- Mg2O4Si (space group P-3m1, No. 164): PBE+D3 calculated VBM–CBM gap 4.8 eV [lab value: Mg2O4Si (forsterite, Pnma): band gap 8.8 eV]
- AlGa5N5P (space group P3m1, No. 156): revPBE+D3(BJ) average DOS within approximately ±0.4 eV of the Fermi level 0.045 states/eV per atom
- Mo2Se3Ta2Te5, isolated sheet, in the Mo2V2Se3Te5 lattice: PBE+D3(BJ) (remark: doubtful) vacuum work function 4.6 eV
- Sc2Ge2Se2S3 (space group P3m1), +1% biaxial strain in the (0001) plane: rVV10 calculated direct band gap 0.919 eV
- CHfNTi (space group R-3m, No. 166), uniaxial strain ∥ [11-20]: +2%, transverse dimensions constant: GGA-PBEsol average DOS within approximately ±0.2 eV of the Fermi level 0.324 states/eV per atom, energy relative to the unstrained structure 6.690 meV/atom, uniaxial stress σ (positive in tension) 9.752 GPa
- Ge3Si5Ti8 (space group Cm, No. 8), under 8 GPa: revTPSS volume 14 Å³/atom
- CrF2O2V (space group C2/c, No. 15): r²SCAN net magnetic moment μ 0.8 Bohr magnetons per atom
- C2MoV (space group P4/mmm, No. 123): GGA-PBE volume 10 Å³/atom
- AsS9Sb2Tl9 (space group P3m1, No. 156): PET-OMAD-S (machine-learned potential) volume 26 Å³/atom
- La2TiO5 (space group Pnma), +2.4% uniaxial strain along [100]: r²SCAN a 11.29 angstrom, b 3.909 angstrom, cell length c 11.30 angstrom, ρ 5.400 g/cm^3, average distance from each atom to its closest neighbor 2.076 angstrom, minimum first-shell distance around Ti 1.795 angstrom [lab value: La2TiO5 (Pnma): a = 10.97, b = 3.93, c = 11.37 Å (diffraction, on the paper's own axes); unstrained La2TiO5 (Pnma): density 5500 kg/m³, or 5.5 g/cm³]
- Nb3O8W (space group Cmmm, No. 65): CHGNet 0.3.0 (machine-learned potential) (remark: doubtful: it relaxed to a cell whose proportions differ from the given one's by over 8%) frequency of the lowest Γ-point optical mode (negative values denote imaginary frequencies) 50.01 cm⁻¹
- TiVO3 (space group R3c), -2% biaxial strain in the (10-10) plane: PET-OMat-S+D3(BJ) (machine-learned potential) volume 10 Å³/atom
- CuAu-type GaInP2: GGA-PBE calculated VBM–CBM gap 0.8 eV [lab value: Ga0.5In0.5P (alloy, F-43m): band gap 1.85 eV (direct)]
- GeHfO6Si (space group P2, No. 3): DFT-LDA (remark: doubtful: it includes the strain energy of another functional's geometry) enthalpy of formation -2.7 eV/atom
- CGeSiSn (space group Pmm2, No. 25), under 3 GPa: GGA-PBEsol a 3.204 angstrom, b 3.936 angstrom, cell length c 5.484 angstrom, ρ 5.556 g/cm^3, average distance from each atom to its closest neighbor 2.093 angstrom, minimum first-shell distance around C 1.888 angstrom
- Sn7Ge2Si7 (space group P3m1), at 4 GPa: DFT-LDA calculated VBM–CBM gap 0.0 eV
- Ga2IP (space group P3m1, No. 156): rev-vdW-DF2 (remark: doubtful) average DOS within approximately ±0.4 eV of the Fermi level 0.032 states/eV per atom
- Ba2O6SnZr (space group P4/mmm, No. 123), under biaxial strain of +1.2% in the (001) plane: DFT-LDA m_e* 0.31 mₑ
- SnO2 (space group C2221): GGA-PBEsol (remark: doubtful) hole conductivity effective mass (directional harmonic mean) 7.421 mₑ
- La7Ni3 (space group P63mc), +1.5% shear strain between [11-20] and [0001]: GGA-PBEsol average DOS within approximately ±0.4 eV of the Fermi level 1.091 states/eV per atom, energy relative to the unstrained structure 0.269 meV/atom, stress in shear 0.215 GPa
- Fe6VSi4 (space group R-3m): GGA-PBE a 4.844 angstrom, cell length c 18.98 angstrom
- AlB7N6Sb2 (space group Pm, No. 6): optB88-vdW enthalpy of formation -0.6 eV/atom
- LaHg2 (space group P6/mmm): revPBE+D3(BJ) volume 25 Å³/atom [lab value: volume 25.83 Å³/atom (diffraction)]
- chalcopyrite AlCuS2 (space group I-42d, No. 122): GGA-PBEsol volume 18 Å³/atom [lab value: volume 18.38 Å³/atom (diffraction)]